First-principles data

r²SCAN+rVV10 run on SeTe3W2 in R3m, No. 160 finished: theoretical band-gap energy = 1.00 eV
r²SCANh run on BiBrO2Pd in Cmcm, No. 63 finished: theoretical band-gap energy = 1.84 eV
DFT (r2SCAN) run on Au2Lu2Mn in P4/mbm, No. 127 finished: theoretical band-gap energy = 0.00 eV
DFT-PBE run on CePtSb in P63mc, No. 186 finished: theoretical band-gap energy = 0.00 eV
HSEsol run on KS2Tl in I-4m2, No. 119 finished: theoretical band-gap energy = 1.73 eV
DFT-PBE run on MoP in P-6m2, No. 187 finished: theoretical band-gap energy = 0.00 eV; vs expt.: band gap 0 eV (a metal, no gap)
DFT (r2SCAN) run on KGdRu4P4 in P4/mmm finished: theoretical band-gap energy = 0.00 eV
r²SCAN+rVV10 run on Gd5CuBi3 in P63/mcm finished: theoretical band-gap energy = 0.00 eV
r²SCAN+U run on As2MnO6 in P42/mnm, No. 136 finished: theoretical band-gap energy = 0.00 eV
DFT-PBE run on CrB-type GaNd (remark: 4f levels left out) finished: theoretical band-gap energy = 0.00 eV
DFT (r2SCAN) run on CeIr4La in F-43m, No. 216 finished: theoretical band-gap energy = 0.00 eV
r²SCAN+rVV10 run on CO2ScV in P3m1, No. 156 finished: theoretical band-gap energy = 0.15 eV
DFT-PBE run on YFe2Ge2 in I4/mmm finished: theoretical band-gap energy = 0.00 eV; vs expt.: band gap 0 eV (a metal, no gap)
DFT (r2SCAN) run on H2Sr in Fm-3m, No. 225 finished: theoretical band-gap energy = 1.24 eV
hybrid DFT (HSE06) run on NbOF3 in C2 finished: theoretical band-gap energy = 5.67 eV
hybrid DFT (HSE06) run on Br5Ra2Rb in I4/mcm, No. 140 finished: theoretical band-gap energy = 5.20 eV